Calculated properties

* ilmenite nickel(II) titanate, +1% uniaxial deformation along [0001]: vdW-DF2 net magnetic moment μ 0.40 Bohr magnetons per atom [lab value: unstrained NiTiO3 (R-3): saturation moment per atom = 0.446 μB (in a saturating field, 1.5 K, pulsed-field magnetisation)]
* CrSiO3 [Pmma], spins parallel: r2SCAN+rVV10 net magnetic moment μ 0.80 Bohr magnetons per atom
* rubidium potassium manganese fluoride RbKMnF₆ [F4̄3m, No. 216], AFM ↑↑↓↓: Hartree-Fock net magnetic moment μ 0.00 Bohr magnetons per atom
* ScTiAg4 [P4/mmm], on the lattice of ScTiCu4: r2SCAN net magnetic moment μ 0.10 Bohr magnetons per atom
* intermetallic MnFe₄Pt₃Ni₄ [Pmmm, No. 47]: r2SCAN net magnetic moment μ 1.73 Bohr magnetons per atom
* intermetallic FeIrPt₆ [I4/mmm, No. 139], +2% biaxial strain in (001), no Poisson relaxation: PBEsol net magnetic moment μ 0.56 Bohr magnetons per atom
* CrNbN2 [Cm]: TM net magnetic moment μ 0.00 Bohr magnetons per atom
* C₁₀H₁₂Br₂CuN₄O₂ [P1̄, No. 2], pressurized to 2 GPa: HSE06+D3(BJ) net magnetic moment μ 0.03 Bohr magnetons per atom
* NaCl-type neptunium arsenide: HSE06 net magnetic moment μ 1.91 Bohr magnetons per atom
* lithium zirconium cobalt silicide LiZrCoSi [P4̄3m, No. 215]: optB86b-vdW net magnetic moment μ 0.09 Bohr magnetons per atom
* intermetallic CoPt₂Pd₅ [I4/mmm, No. 139], collinear AFM, moments changing sign from one (001) plane to the next: BEEF-vdW net magnetic moment μ 0.00 Bohr magnetons per atom
* intermetallic Rh₂CoPtAl₄ [R3̄m, No. 166], (0001) plane strained biaxially by -2%: HISS net magnetic moment μ 0.23 Bohr magnetons per atom
* SrMnNiGe2 [F222], I-4m2 order: r2SCAN+rVV10 net magnetic moment μ 0.68 Bohr magnetons per atom
* intermetallic Ni₇Co [R3̄m, No. 166]: HSE06 net magnetic moment μ 0.94 Bohr magnetons per atom
* intermetallic Fe₆Cu₃PdIr₂ [P4/mmm, No. 123]: r2SCAN net magnetic moment μ 1.57 Bohr magnetons per atom
* intermetallic Ti₃IrCo₂ [P3̄m1, No. 164]: r2SCAN net magnetic moment μ 0.44 Bohr magnetons per atom